Simulation summary

Experiment gives unstrained C2 Co1 Lu1 (Amm2) a band gap of 0 eV (a metal, no gap).
Q: What does HSE06 give for C2 Co1 Lu1 (#38) (applied [001]–[010] shear of +2.25%)?
A: The computed energy band gap is 0.0 eV.

Q: What does SCAN give for Al1 As2 B4 P3 (#160) (external pressure of 6 GPa)?
A: The computed energy band gap is 0.3 eV.

Task: estimate the r2SCAN0 result for Al1 As2 B1 (#115).
Answer: computed energy band gap 2.1 eV

Q: What does HSE06 give for Na3TeF (Pm-3m) (-1.6% biaxial strain in the (001) plane)?
A: The computed energy band gap is 3.2 eV.

Task: estimate the GGA-PBEsol result for Cd1 Hg1 Ni1 Rh1 (#216) (at the lattice parameters of CdRhNiIn).
Answer: computed energy band gap 0.0 eV

In the lab, YTaO4 (phase not stated) shows an optical gap of 5.1 eV (absorbance spectrum).
Q: What does HSE06 give for YTaO4 (Cmc21)?
A: The computed energy band gap is 5.2 eV.

Q: What does HSE06 give for Br2 Cl1 K3 (#164) (external pressure of 0.5 GPa)?
A: The computed energy band gap is 5.8 eV.

Q: What does LDA give for Al1 Ir1 Mg1 Zr1 (#216) (at the lattice parameters of MgZrIrIn)?
A: The computed energy band gap is 0.8 eV.

Q: What does MN15-L give for Na1 Rb1 S1 (#131)?
A: The computed energy band gap is 1.4 eV.

Task: estimate the optB88-vdW result for Al1 Ta1 Y1 (#129).
Answer: computed energy band gap 0.0 eV

Task: estimate the GGA-PBEsol result for Al2 Ca3 Te6 (#146) ((0001) plane strained biaxially by -3%).
Answer: computed energy band gap 1.3 eV

Task: estimate the HSE06 result for As1 Ge1 V1 (#107).
Answer: computed energy band gap 0.0 eV